Computed values

Experimentally, Rb2GeO3 (P21/c) has a volume of 19.72 Å³/atom (diffraction). DFT-HSE06 predicts that orthorhombic Rb$_{2}$GeO$_{3}$ (Cmc2$_{1}$) (no spin) has a volume per atom of 20.3 Å³/atom. Measurements on CaIr2P2 (P3221) find a volume of 17.74 Å³/atom (diffraction). r2SCANh predicts that trigonal CaIr$_{2}$P$_{2}$ (P3$_{2}$21) has a volume per atom of 17.7 Å³/atom. DFT-r2SCAN predicts that the tetragonal HfZr$_{2}$Si (1 1 0) surface (P4$_{2}$/n) has a WF of 3.42 eV. DFT-r2SCAN gives tetragonal ScWC$_{2}$ (I4$_{1}$/amd) a density ρ of 9.58 g/cm3, a cohesive energy E$_{c}$ of 7.24 eV/atom and a D(E$_{F}$) of 0.227 per eV per atom. optB86b-vdW gives rhombohedral Cs$_{2}$La$_{2}$AsS$_{2}$ (R$\bar{3}$m) a ΔH$_{f}$ of -1.59 eV/atom. r2SCAN+U ΔSCF, scaled to measurement predicts that tetragonal LiBaGa$_{2}$AlN$_{4}$ (I4/m) has an estimated lowest 4f→5d absorption energy of Ce³⁺ of 1.96 eV. DFT-r2SCAN gives the monoclinic Sc$_{5}$Rh$_{2}$ (1 1 0) surface (C2/c) a surface energy of 1.42 J/m². DFT-r2SCAN gives the monoclinic YAgF$_{4}$ (4 0 $\bar{1}$) surface (Cm) a surface energy of 0.61 J/m². As measured, ScSi (Cmcm) has a density of 3.363 g/cm³ (X-ray). DFT-r2SCAN gives orthorhombic ScSi (Pnma) a density ρ of 3.36 g/cm3, a decomposition energy (negative if stable) of 6 meV atom⁻¹, a cohesive energy E$_{c}$ of 5.21 eV/atom and a D(E$_{F}$) of 0.45 per eV per atom. DFT-r2SCAN predicts that monoclinic Ca$_{3}$Lu$_{4}$O$_{9}$ (C2/m) has a bulk elastic modulus of 139 GPa. r2SCAN+rVV10 predicts that trigonal CsK$_{3}$Ba$_{8}$O$_{10}$ (P$\bar{3}$m1) has a density ρ of 5.10 g/cm3, a decomposition energy (negative if stable) of 28 meV atom⁻¹ and a cohesive energy E$_{c}$ of 4.63 eV/atom. DFT-r2SCAN gives trigonal Y$_{3}$Cu$_{2}$Ga (P$\bar{3}$m1) a ΔH$_{f}$ of -0.38 eV/atom. DFT-r2SCAN predicts that the neutral point defect V$_{\mathrm{O}}$ in monoclinic Cu$_{2}$GeO$_{3}$ (Cc) (O-rich) has a formation energy E$_{f}$ of 1.69 eV. DFT-r2SCAN gives the trigonal CdSb$_{2}$O$_{6}$ (0001) surface (P$\bar{3}$1m) (another cut) (remark: may be polar) a surface energy of 1.74 J/m². DFT-r2SCAN predicts that the neutral point defect V$_{\mathrm{O}}$ in triclinic Sc$_{7}$HfW$_{11}$SbO$_{48}$ (P1) has a vacancy-induced change in total magnetic moment of 0.00 μB. r2SCAN+U predicts that trigonal FeGa(AsO$_{4}$)$_{2}$ (P3$_{2}$21) has a shear modulus of 18 GPa and a Young modulus of 46 GPa. DFT-PBEsol predicts that the tetragonal LaTiN$_{2}$ (0 0 1) surface (P4/nmm) has a surface energy of 1.43 J/m². PBEsol+U+V predicts that MnSiAs2O6 (P-1, triclinic) (element: Mn) has a mean linear-response U of 6.92 eV, a metal–ligand Hubbard ⟨V⟩ (LR) of 1.20 eV and a d character of the VBM (PBEsol+U+V) of 6 %. DFT-HSE06 predicts that BaInI3 (Pnma) has a theoretical E$_{g}$ (direct) of 2.79 eV. DFT-HSE06 predicts that CsTaMoSe2S2 (Pmm2) has a theoretical E$_{g}$ (direct) of 1.49 eV and a theoretical E$_{g}$^SOC of 1.30 eV. DFT-r2SCAN predicts that the rhombohedral Ca$_{21}$HgSn$_{6}$Te$_{28}$ (01$\bar{1}$5) surface (R$\bar{3}$) has a surface energy of 0.42 J/m². DFT-r2SCAN predicts that monoclinic ThIr$_{2}$As (P2$_{1}$/c) has a net spin moment of 0.00 Bohr magnetons per atom. In experiments on LiGe (I41/a), the density is 3.75 g/cm³. r2SCAN+rVV10 gives tetragonal LiGe (P4$_{2}$/n) a density ρ of 3.63 g/cm3, a decomposition energy (negative if stable) of 202 meV atom⁻¹, a cohesive energy E$_{c}$ of 2.94 eV/atom and a D(E$_{F}$) of 0.17 per eV per atom. r2SCAN+U gives rhombohedral Mn$_{3}$Si$_{2}$O(PO$_{4}$)$_{6}$ (R$\bar{3}$c) a bulk elastic modulus of 78 GPa.